Simulation summary

Boltzmann equation in the hybrid HSE06 run on ordered Mg0.25Zn0.75Se in No. 215 finished: share of the lattice thermal conductivity that is tunnelling between modes at 300 K by the Boltzmann equation in HSE06 = 2.00 %, ratio of the best direction's lattice thermal conductivity to the worst's at 300 K by the Boltzmann equation in HSE06 = 1.00, lattice thermal conductivity in its worst direction at 300 K by the Boltzmann equation in HSE06 = 13.05 W/(m K), mean width of the phonons, as a share of their frequency, at 300 K by the Boltzmann equation in HSE06 = 0.80 %, mean lattice thermal conductivity in HSE06 at 300 K = 13.0 W/(m K)
Boltzmann equation in the hybrid HSE06 run on CuGeON in No. 26 finished: share of the lattice thermal conductivity that is tunnelling between modes at 300 K by the Boltzmann equation in HSE06 = 0.47 %, ratio of the best direction's lattice thermal conductivity to the worst's at 300 K by the Boltzmann equation in HSE06 = 1.32, lattice thermal conductivity in its worst direction at 300 K by the Boltzmann equation in HSE06 = 24.41 W/(m K), mean width of the phonons, as a share of their frequency, at 300 K by the Boltzmann equation in HSE06 = 0.89 %, mean lattice thermal conductivity in HSE06 at 300 K = 28.2 W/(m K)
Boltzmann equation in the hybrid HSE06 run on Sr2Hf7O16 in No. 148 finished: share of the lattice thermal conductivity that is tunnelling between modes at 300 K by the Boltzmann equation in HSE06 = 11.37 %, ratio of the best direction's lattice thermal conductivity to the worst's at 300 K by the Boltzmann equation in HSE06 = 1.18, lattice thermal conductivity in its worst direction at 300 K by the Boltzmann equation in HSE06 = 5.35 W/(m K), mean width of the phonons, as a share of their frequency, in HSE06 at 300 K = 2.4 %, mean lattice thermal conductivity in HSE06 at 300 K = 5.66 W/(m K)
Boltzmann equation in the hybrid HSE06 run on thortveitite (Sc2Si2O7) finished: share of the lattice thermal conductivity that is tunnelling between modes at 300 K by the Boltzmann equation in HSE06 = 3.97 %, ratio of the best direction's lattice thermal conductivity to the worst's at 300 K by the Boltzmann equation in HSE06 = 1.18, lattice thermal conductivity in its worst direction at 300 K by the Boltzmann equation in HSE06 = 9.71 W/(m K), mean width of the phonons, as a share of their frequency, at 300 K by the Boltzmann equation in HSE06 = 1.74 %, mean lattice thermal conductivity at 300 K by the Boltzmann equation in HSE06 = 10.51 W/(m K), mean lattice thermal conductivity in HSE06 at 300 K in grains of 20 nm = 4.35 W/(m K) [expt.: thermal conductivity 9.3 W/(m K) (polycrystal, 295 K, steady-state thermoreflectance)]
Boltzmann equation in the hybrid HSE06 run on Li2CdGeTe4 in No. 121 finished: share of the lattice thermal conductivity that is tunnelling between modes at 300 K by the Boltzmann equation in HSE06 = 1.43 %, ratio of the best direction's lattice thermal conductivity to the worst's at 300 K by the Boltzmann equation in HSE06 = 1.72, lattice thermal conductivity in its worst direction at 300 K by the Boltzmann equation in HSE06 = 2.51 W/(m K), mean width of the phonons, as a share of their frequency, at 300 K by the Boltzmann equation in HSE06 = 1.65 %, mean lattice thermal conductivity in HSE06 at 300 K = 3.7 W/(m K)
Boltzmann equation in the hybrid HSE06 run on murdochite-type Ni6MnO8 in Fm-3m finished: share of the lattice thermal conductivity that is tunnelling between modes at 300 K by the Boltzmann equation in HSE06 = 3.00 %, mean width of the phonons, as a share of their frequency, at 300 K by the Boltzmann equation in HSE06 = 1.80 %
Boltzmann equation in the hybrid HSE06 run on CaGaO(BO3) in No. 37 finished: share of the lattice thermal conductivity that is tunnelling between modes at 300 K by the Boltzmann equation in HSE06 = 12.98 %, ratio of the best direction's lattice thermal conductivity to the worst's at 300 K by the Boltzmann equation in HSE06 = 1.32, lattice thermal conductivity in its worst direction at 300 K by the Boltzmann equation in HSE06 = 3.09 W/(m K), mean width of the phonons, as a share of their frequency, at 300 K by the Boltzmann equation in HSE06 = 2.44 %, mean lattice thermal conductivity in HSE06 at 300 K = 3.52 W/(m K)
Boltzmann equation in the hybrid HSE06 run on Y3InN2 in No. 194 finished: share of the lattice thermal conductivity that is tunnelling between modes at 300 K by the Boltzmann equation in HSE06 = 1.82 %, mean width of the phonons, as a share of their frequency, in HSE06 at 300 K = 1.5 %
Boltzmann equation in the hybrid HSE06 run on Ca10V6O25 in P-6 finished: share of the lattice thermal conductivity that is tunnelling between modes at 300 K by the Boltzmann equation in HSE06 = 58.15 %, ratio of the lattice thermal conductivity in HSE06 at 300 K in the best direction to that in the worst = 1.2, lattice thermal conductivity in HSE06 at 300 K in the worst direction = 1.10 W/(m K), mean width of the phonons, as a share of their frequency, in HSE06 at 300 K = 7.4 %, mean lattice thermal conductivity at 300 K by the Boltzmann equation in HSE06 = 1.17 W/(m K)
Boltzmann equation in the hybrid HSE06 run on Zn2AlO2N in No. 36 finished: share of the lattice thermal conductivity that is tunnelling between modes at 300 K by the Boltzmann equation in HSE06 = 0.74 %, ratio of the best direction's lattice thermal conductivity to the worst's at 300 K by the Boltzmann equation in HSE06 = 1.12, lattice thermal conductivity in its worst direction at 300 K by the Boltzmann equation in HSE06 = 24.05 W/(m K), mean width of the phonons, as a share of their frequency, at 300 K by the Boltzmann equation in HSE06 = 1.03 %, mean lattice thermal conductivity in HSE06 at 300 K = 25.84 W/(m K)
Boltzmann equation in the hybrid HSE06 run on Lu4Hf3O12 in No. 2 finished: share of the lattice thermal conductivity that is tunnelling between modes at 300 K by the Boltzmann equation in HSE06 = 21.59 %, ratio of the lattice thermal conductivity in HSE06 at 300 K in the best direction to that in the worst = 1.4, lattice thermal conductivity in HSE06 at 300 K in the worst direction = 2.55 W/(m K), mean width of the phonons, as a share of their frequency, in HSE06 at 300 K = 2.8 %, mean lattice thermal conductivity at 300 K by the Boltzmann equation in HSE06 = 3.02 W/(m K)
Boltzmann equation in the hybrid HSE06 run on Rb2HgSnTe4 in I-42m finished: share of the lattice thermal conductivity that is tunnelling between modes at 300 K by the Boltzmann equation in HSE06 = 15.41 %, ratio of the lattice thermal conductivity in HSE06 at 300 K in the best direction to that in the worst = 2.88, lattice thermal conductivity in HSE06 at 300 K in the worst direction = 0.31 W/(m K), mean width of the phonons, as a share of their frequency, in HSE06 at 300 K = 5.2 %, mean lattice thermal conductivity at 300 K by the Boltzmann equation in HSE06 = 0.50 W/(m K)